Calculated properties

DFT-r2SCAN predicts that La3Au4Ge4 in C2/m has a formation enthalpy of -0.83 eV/atom. r²SCAN+rVV10 predicts that LaYSe2 in R-3m has a R at λ = 450 nm of 17 %, a R at λ = 550 nm of 39 %, a R at λ = 633 nm of 53 % and a R at λ = 650 nm of 57 %. r²SCAN shifted to the HSE06 gap predicts that Ac(CN2)Br in P21/m has a lowest photon energy with direct absorption coefficient α_dir ≥ 1 μm⁻¹ of 5.26 eV, a computed energy difference ΔE (absorption onset minus band gap) of 0.32 eV, a lowest photon energy with direct absorption coefficient α_dir ≥ 10 μm⁻¹ of 5.44 eV, a direct absorption coefficient at 589 nm of 0.00 per μm and a theoretical maximum power conversion efficiency of a 0.5 μm thick solar cell from direct absorption of 0.0 %. r²SCAN+rVV10 gives Rb2YScTe4 in P2/m a mh* along a of 0.35 m_0, a b-axis hole mass mh,b of 0.35 m_0 and a hole effective mass perpendicular to the ab plane of 2.7 m_0. DFT-HSE06 predicts that Ca2YSbO6 in R-3 has a computed bandgap energy of 5.80 eV. DFT-r2SCAN predicts that GdRh3 in P63/mmc has a Gd 5d partial density of states at the Fermi level per eV per Gd atom of 0.30, a Gd 4f partial density of states at the Fermi level per eV per Gd atom of 0.022 and a Rh 4d partial density of states at the Fermi level per eV per Rh atom of 0.89. DFT-r2SCAN gives Ag2ZrF7 in C2/c an Ag local moment of 0.32 μ_B. r²SCAN shifted to the HSE06 gap gives BaPoTeO6 in P312 a lowest photon energy with direct absorption coefficient α_dir ≥ 1 μm⁻¹ of 4.42 eV, a computed energy difference ΔE (absorption onset minus band gap) of 0.41 eV, a lowest photon energy with direct absorption coefficient α_dir ≥ 10 μm⁻¹ of 4.52 eV, a direct absorption coefficient at 589 nm of 0.00 per μm and a theoretical maximum power conversion efficiency of a 0.5 μm thick solar cell from direct absorption of 0.0 %. DFT-r2SCAN predicts that Ti2FeCoIr2In2 in P-4m2 has an occupation n_3d per Ti atom of 2.8, an occupied Ti 3d band center relative to the Fermi level of -2.19 eV, an occupation n_3d per Fe atom of 6.8, an occupied Fe 3d band center relative to the Fermi level of -2.21 eV, an occupation n_3d per Co atom of 7.8 and an occupied Co 3d band center relative to the Fermi level of -2.12 eV. DFT-r2SCAN gives V3MoMn2 in P4/mmm a K0 of 125 GPa. r²SCAN+rVV10 shifted to the HSE06 gap gives C6H9FO4 in P212121 a refractive index along the a axis at 589 nm of 1.57, an index of refraction along b at a wavelength of 589 nm of 1.59 and a refractive index at 589 nm for light polarized along c of 1.54. DFT-r2SCAN predicts that TaCo2B2 in Cmc21 has a plasma frequency ωp of 2.61 eV, a vF,rms of 1.90 ×10⁵ m/s, an electrical resistivity times electron MFP of 14.8 ×10⁻¹⁶ Ω m², a smallest intraband plasma frequency of 2.42 eV, a highest plasma frequency ωp in any direction of 2.71 eV and a ρ0λ along the best axis of 13.8 ×10⁻¹⁶ Ω m². r²SCAN+rVV10 gives C20H14N4O4 in P-1 an average volume per atom of 9.8 Å³ per atom. Measurements on C20H14N4O4 (P-1) find a volume of 10.17 Å³/atom (173 K, diffraction). DFT-r2SCAN predicts that the 99Ru Mössbauer spectrum of Ru6CuP4 in P-6m2 has a ⟨δ⟩ relative to Ru metal of -0.44 mm/s. DFT-r2SCAN gives Ba2Pd5Pt5 in Pmmm a mean Bader atomic volume of barium of 22.6 Å3, a mean Bader atomic volume of palladium of 16.9 Å3 and a mean Bader atomic volume of platinum of 20.2 Å3. r²SCAN+rVV10 predicts that Ba3PdAs2 in Pnma has a computed bandgap energy of 0.43 eV. r²SCAN+rVV10 gives Ra2ZnSb2 in Ibam an occupation n_3d per Zn atom of 10, an occupied Zn 3d band center relative to the valence band maximum of -7.12 eV, an occupation n_5s per Sb atom of 1.8, an occupied Sb 5s band center relative to the valence band maximum of -8.44 eV, an occupation n_5p per Sb atom of 4.8 and an occupied Sb 5p band center relative to the valence band maximum of -1.49 eV. DFT-r2SCAN predicts that polydymite (trinickel tetrasulfide) has a Ni 3d partial density of states at the Fermi level per eV per Ni atom of 0.45 and a S 3p partial density of states at the Fermi level per eV per S atom of 0.33. DFT-r2SCAN gives Sr2PtCu3Ge4 in P-4m2 a Re εr at 633 nm wavelength of -10 and an imaginary part of the relative permittivity at 633 nm of 9.8. DFT-r2SCAN gives GaHfF5 in C2/c a me* (DOS) of 5.4 m_0, an effective density of states for electrons at T = 300 K of 3.2e+20 cm⁻³, an energy difference between the first and second conduction bands of 0.03 eV, a valence-band hole effective mass of 1.9 m_0, a mh* (DOS) of 2.6 m_0 and a Nv at 300 K of 1.1e+20 cm⁻³. r²SCAN+rVV10 shifted to the HSE06 gap predicts that CaAg2(CO3)2 in P-3 has a n⊥c (λ = 589 nm) of 1.81 and a refractive index at 589 nm for light polarized along c of 1.68. DFT-r2SCAN gives Hf2Ru3Ga in P4/mmm a ρλ along the worst axis of 15.1 ×10⁻¹⁶ Ω m². DFT-r2SCAN predicts that K3TmSb2O6 in P-3m1 has a magnitude of the O quadrupole coupling constant of 4.73 MHz and a highest O NQR frequency of 1.41 MHz. DFT-r2SCAN gives UPuNiPt in F-43m a density of states at the Fermi energy of 0.89 per eV per atom.